DFT results

At the PET-OMat-S (machine-learned potential) level, hexagonal antiperovskite NaBa3N(11-20) surface (t_film = 16.7 Å) shows a surface energy per unit area of 0.10 J/m².
At the r²SCAN level, MgZnO2 in P3m1 shows a lattice parameter along the a axis of 3.261 angstrom, a unit-cell edge length c of 5.128 angstrom, a volumetric mass density of 4.278 g/cm3, a mean nearest-neighbor separation of 1.971 angstrom and a shortest interatomic contact of 1.962 angstrom.
According to PBEsol, orthorhombic Ir2Pd3(001) surface in Immm, No. 71 (t_film = 20.3 Å) has a mean nearest-neighbor separation of 2.667 angstrom, an extent of the slab's atomic coordinates along the surface normal of 18.82 angstrom and a shortest interatomic contact of 2.631 angstrom.
According to PBEsol, rhombohedral KNaF2(11-20) surface in R-3m, No. 166 (t_film = 3.5 Å) has an ionization energy of 6.10 eV.
According to PBEsol+D3, orthorhombic CdHgSb2S4Cl2 in Pmn2_1, No. 31 (remark: doubtful: it includes the strain energy of another functional's geometry) has a ΔH_mix relative to CdSbS2Cl (Pnma) and HgSbS2Cl (Pnma) of -3.677 meV/atom.
At the r²SCAN level, the (0001) surface of BaPb3 in R-3m (5.7 Å film) shows a WF of 2.55 eV.
At the MACE-MPA-0 (machine-learned potential) level, orthorhombic TaW(010) surface in Cmmm, No. 65 (t_film = 13.9 Å) shows a surface energy per unit area of 2.78 J/m².
According to PBEsol, orthorhombic TiIrO4(100) surface in Cmmm, No. 65 (t_film = 9.6 Å) has a WF of 5.93 eV.
At the revPBE level, rhombohedral InSc2AlO6 in R3, No. 146 (remark: doubtful: it includes the strain energy of another functional's geometry) shows an E_f of -2.67 eV atom⁻¹.
At the PET-OMat-S (machine-learned potential) level, the Ga(Zn) defect in monoclinic Zn2Al5 in C2/m, No. 12 (substituted fraction x = 1/10) shows a substitutional energy of 0.09 eV.
At the PBE level, cubic W(111) surface in Im-3m, No. 229 (t_film = 5.5 Å) shows a DOS near EF (about ±0.2 eV) of 0.807 states/eV per atom.
According to PBE+D3(BJ)+U, orthorhombic GeCu2O4 in Fddd, No. 70 has a maximum atom-resolved spin moment of 0.676 Bohr magnetons. Measurements on GeCu2O4 (I41/amd) find an ordered moment of 0.89 μB (for Cu, roughly, at 2 K, by neutron diffraction, on a powder).
According to r²SCAN, the V(Cl)⁰ defect (next to 6 K) in cubic CsK3Cl4 in Pm-3m, No. 221 (32-atom supercell) has a calculated largest eigenvalue gap in the neighborhood of the Fermi level of 4.022 eV and a calculated energy of the lowest unoccupied state relative to the highest occupied state of 0.569 eV.
According to r²SCAN, orthorhombic SnSi5(010) surface in Imm2, No. 44 (slab thickness 11.9 Å, H-passivated) has a calculated electronic band gap of 0.82 eV.
At the PBE+D3 level, the V(Ge)⁰ defect (site 1 of 2) in monoclinic SnGe2N4 in P2_1/m, No. 11 (pure-element reservoirs, 28-atom supercell) (remark: doubtful: it includes the strain energy of another functional's geometry) shows a ΔEf of 7.94 eV.
At the PBEsol level, Si substituting for Ge (site 1 of 2) in R8 Ge in R-3 (1 in 32) shows a lattice parameter along the a axis of 9.840 angstrom, a unit-cell edge length c of 5.862 angstrom, a mean dopant–neighbour distance over the 4 closest atoms of 2.442 angstrom and a volume change per atom of -0.501 %.